How well do first-principles methods describe stibnite-type Bi2S3?

Density: calculated: vdW-DF-cx 7.02 g/cm³; rev-vdW-DF2 6.32 g/cm³; r²SCAN+rVV10 6.81 g/cm³; r2SCAN 6.55 g/cm³; optB88-vdW 6.67 g/cm³; PBEsol 7.038 g/cm³; r²SCAN+D3(BJ) 6.824 g/cm³; PBE 6.41 g/cm³; PBE+D3(BJ) 7.032 g/cm³; r²SCAN+D4 6.75 g/cm³; HSE06+D3 6.804 g/cm³ | expt.: 6.78 g/cm³ (bismuthinite, natural mineral); 6.8 g/cm³ (bismuthinite); 6.8081 g/cm³ (bismuthinite, stibnite type, 299 K, X-ray diffraction)
Bulk modulus: calculated: PBEsol 38 GPa; AM05, Reuss's bound, as under hydrostatic pressure 22.8 GPa; revPBE+D3 47.7 GPa; vdW-DF-cx, Reuss's bound, as under hydrostatic pressure 40.1 GPa; optB86b-vdW, Reuss's bound, as under hydrostatic pressure 36.5 GPa; PBE0 24.2 GPa; OFR2 33.2 GPa; OFR2, Reuss's bound, as under hydrostatic pressure 30.2 GPa; r2SCAN 27.9 GPa; rVV10, Reuss's bound, as under hydrostatic pressure 35.5 GPa; vdW-DF-cx, under hydrostatic pressure 40.5 GPa; revTPSS 32.8 GPa; LDA 46.5 GPa; BEEF-vdW, under hydrostatic pressure 17.2 GPa | expt.: 36.6 GPa; 38.9 GPa (powder, pressure-volume equation of state)
Transverse speed of sound: calculated: r²SCAN+rVV10 1.67 km/s | expt.: 1.6 km/s
Formation energy: calculated: optB88-vdW -0.435 eV/atom; r²SCAN+D3 -0.455 eV/atom; PET-OMat-S (machine-learned potential) -0.345 eV/atom; PBE0 -0.365 eV/atom; LDA -0.41 eV/atom; PET-MAD (a learned potential that was trained on r²SCAN), at its own relaxed structure and not DFT's -0.429 eV/atom; rev-vdW-DF2 -0.491 eV/atom; RPA, on the r²SCAN+rVV10 structure -0.43 eV/atom; rVV10 -0.506 eV/atom; r2SCAN -0.427 eV/atom; PBE -0.362 eV/atom; r²SCAN+rVV10 -0.454 eV/atom; r²SCANh -0.413 eV/atom; PBEsol -0.398 eV/atom | expt.: -34.2 kcal/mol, or -0.297 eV/atom (formation enthalpy, 298 K)
Longitudinal speed of sound: calculated: r²SCAN+rVV10 3.01 km/s | expt.: 2.864 km/s
Electron mass: calculated: PBE+D3(BJ) 0.43 m_e; r²SCAN+D3(BJ) 0.49 m_e; rev-vdW-DF2 0.506 m_e; r²SCAN+rVV10 0.483 m_e; RPBE 0.338 m_e; PBE 0.334 m_e; TPSS 0.357 m_e; LDA 0.401 m_e; SCAN 0.337 m_e; r²SCAN+D4, without spin-orbit coupling 0.51 m_e | expt.: 0.76 m_e (polycrystal, 3.4e+19 carriers per cm³, 295 K)
Cohesive energy: calculated: PBE 3.21 eV/atom; r²SCAN+rVV10 3.32 eV/atom; diffusion Monte Carlo, on the r²SCAN+rVV10 structure 3.06 eV/atom; the RPA on formation and cohesion (on r²SCAN's orbitals) 3.08 eV/atom; r2SCAN 3.11 eV/atom; RPA, on the r²SCAN+rVV10 structure 3.08 eV/atom | expt.: 1393.7 kJ/mol, or 2.8889 eV per atom (298 K, standard enthalpy of atomisation); 2.89 eV per atom (heats of formation)
Band gap: calculated: PBEsol 1.21 eV; MS1 1.68 eV; RPBE 1.42 eV; HISS, on the r²SCAN+rVV10 structure 2.23 eV; DD-RSH-CAM with spin-orbit coupling 1.48 eV; PBE 1.38 eV; M06 2.82 eV; LDA 1.24 eV; DD-RSH-CAM+SOC 1.47 eV; r2SCAN 1.71 eV; SCAN 1.53 eV; PBE0 2.70 eV; r²SCANh, on the r²SCAN+rVV10 structure 2.07 eV; HSE06 1.98 eV | expt.: 1.28 eV; 1.3 eV (direct); 1.33 eV; 1.25 eV (orthorhombic)
Young's modulus: calculated: optB86b-vdW 51.3 GPa; r2SCAN 33.4 GPa; revTPSS 50.9 GPa; r²SCAN0 38.3 GPa; HSE06+D3 65.5 GPa; revPBE+D3 67.3 GPa; PBEsol 52.9 GPa; MS2 43.1 GPa; PBE0 30.4 GPa; r²SCAN+D4 44.6 GPa; PBE+D3 57.1 GPa; optB88-vdW 44 GPa; LDA 61.8 GPa; vdW-DF-cx 57.3 GPa | expt.: 41.5 GPa
Volume: calculated: HSE06 26.07 Å³/atom; r²SCAN+rVV10 25.09 Å³/atom; optB88-vdW 25.6 Å³/atom; PET-MAD (a learned potential that was trained on r²SCAN), at its own relaxed structure and not DFT's 26.09 Å³/atom; BEEF-vdW 27.35 Å³/atom; MACE-MPA-0+D3(BJ) (machine-learned potential) 24.38 Å³/atom; LDA 23.96 Å³/atom; PBE0 26.09 Å³/atom; PBEsol 24.26 Å³/atom; vdW-DF2 28.82 Å³/atom; SCAN+rVV10 25.11 Å³/atom; r2SCAN 26.06 Å³/atom; SCAN 25.7 Å³/atom; AM05 25.03 Å³/atom | expt.: 24.91 Å³/atom (diffraction)